Q: What does r²SCAN give for In2AlN3 [Cmc21]?
A: The V/N is 13.7 Å3/atom.

Q: What does r²SCAN give for Hf3GeO8 [I-42m]?
A: The ρ_calc is 9.43 g/cc, the E_compound − E_competing phases is 12 meV per atom and the cohesion energy is 7.11 eV atom⁻¹.

Task: estimate the r²SCAN result for CoOs3 [P63/mmc].
Answer: ΔH_f 0.13 eV atom⁻¹

Task: estimate the r²SCAN result for Cu2CdGeTe2Se2 [C2].
Answer: minimum site-exchange energy of two unlike atoms 0.26 eV

Task: estimate the HSE06 result for BaZn(CO3)2 [R3].
Answer: theoretical bandgap 5.67 eV

Task: estimate the r2SCAN+rVV10 result for the (114) surface of HfRhCu2 [I4/mmm].
Answer: E_surf 2.44 J m⁻²

Q: What does PBEsol give for TaFeGe [Pnma]?
A: The V/N is 13.7 Å3/atom.

Task: estimate the r²SCAN result for HfTa3C4 [R-3m].
Answer: ρ_calc 14.00 g/cc, E_compound − E_competing phases 2 meV per atom, cohesion energy 8.39 eV atom⁻¹ and density of states at the Fermi level 0.27 per eV per atom

Task: estimate the r²SCAN result for HfRh2Au [Fm-3m].
Answer: ρ_calc 14.98 g/cc, E_compound − E_competing phases 163 meV per atom, cohesion energy 5.76 eV atom⁻¹ and density of states at the Fermi level 1.00 per eV per atom

Q: What does r²SCAN give for a neutral vacant Y site (Va_Y) in Y4Ag3In [R-3m]?
A: The total magnetic moment difference (cell with one vacancy minus perfect cell) is 0.00 Bohr magnetons.

Q: What does r²SCAN give for TiVO3 [R-3]?
A: The Wulff-shape surface energy Σγ_hkl A_hkl/ΣA_hkl is 1.47 J m⁻², the area fraction of the dominant facet family in the Wulff shape is 46 %, the flatness of the Wulff polyhedron is 1.11, the elongation of the equilibrium crystal habit is 1, the sphericity of the Wulff shape is 0.94 and the E_f of a 5 nm nanoparticle is -2.868 eV atom⁻¹.

Task: estimate the r²SCAN result for Li2Mg2Si4O11 [P-1].
Answer: shear modulus 48 GPa and Young's modulus 121 GPa

Task: estimate the r2SCAN+rVV10 result for ordered Mg0.4Cd0.6Te0.2S0.8 [I-4m2] (remark: no self-trapped carrier was found).
Answer: self-trapped hole (STH) binding energy 0.00 eV

Q: What does r²SCAN give for the (10-10) surface of InTi4N3 [P63/mmc] (remark: on (10−10), next to Ti)?
A: The r²SCAN barrier height ΔE‡ for dissociating adsorbed H2 is 0.17 eV, the r2SCAN energy of H2 fragments coadsorbed on neighboring sites is -1.14 eV and the r²SCAN transition state energy for dissociative chemisorption of H2 is -0.09 eV.

Task: estimate the r²SCAN result for a neutral vacant N site (Va_N) in Hf5ZrN6 [C2/m].
Answer: total magnetic moment difference (cell with one vacancy minus perfect cell) 0.00 Bohr magnetons

Task: estimate the r2SCAN+rVV10 result for the (110) surface of CaPtSb [F-43m].
Answer: E_surf 0.84 J m⁻²

Task: estimate the r²SCAN result for CoPt8 [I4/mmm].
Answer: magnetic moment per atom 0.48 Bohr magnetons per atom

Q: What does PBEsol give for Sc4Mg3 [I4/mmm] (remark: the magnetic order is undecided)?
A: The magnetic moment per atom is 0.19 Bohr magnetons per atom.

Task: estimate the HSE06 result for cadmium cyanamide (CdCN2) [R-3m].
Answer: theoretical direct band gap 3.70 eV and bandgap calculated with spin–orbit coupling (SOC) 3.63 eV

Q: What does r2SCAN, from the Fermi surface give for Lu2ScNi9 [R3m]?
A: The ⟨ħω_p⟩ is 2.93 eV.

Q: What does r²SCAN give for Mo2Ga2C [P63/mmc]?
A: The V/N is 14.4 Å3/atom.

Q: What does r²SCAN give for MnP-type iridium monosilicide [Pnma]?
A: The minimum site-exchange energy of two unlike atoms is 3.43 eV.

Q: What does r2SCAN0 give for NiHf7O16 [P1] (no spin)?
A: The V/N is 11.1 Å3/atom.

Q: What does r²SCAN give for Y7CoAl24O48 [C2]?
A: The ΔH_f is -3.34 eV atom⁻¹.

Q: What does r²SCAN give for Ba3FeTa2O9 [P-3m1]?
A: The ρ_calc is 7.81 g/cc, the E_compound − E_competing phases is -3 meV per atom and the cohesion energy is 6.56 eV atom⁻¹.

Q: What does HSEsol give for Y6Bi17TcO36 [P1] (remark: the magnetic order is undecided)?
A: The magnetic moment per atom is 0.07 Bohr magnetons per atom.

Task: estimate the r2SCAN+rVV10 result for the (0 0 1) surface of potassium dititanate (K2Ti2O5) [C2/m].
Answer: E_surf 0.47 J m⁻²

Q: What does r²SCAN give for the (0001) surface of lithium borocarbide (LiBC) [P63/mmc] (remark: may be polar)?
A: The E_surf is 2.09 J m⁻².

Task: estimate the the RPA on the rivals' mixture (on r2SCAN's orbitals) result for Mg3CdS4 [Cmmm].
Answer: RPA energy relative to competing phases 39 meV per atom

Task: estimate the r²SCAN result for the (1 1 0) surface of Li2ZnF4 [P4122].
Answer: valence band maximum below the vacuum level 7.61 eV

Task: estimate the r²SCAN result for YAu2 [I4/mmm].
Answer: ΔH_f -0.92 eV atom⁻¹
Experiment gives it a formation enthalpy of -253.8 kJ/mol (high-temperature direct synthesis calorimetry).

Task: estimate the r2SCAN+D4 result for rhombohedral bismuth.
Answer: magnetic moment per atom 0.00 Bohr magnetons per atom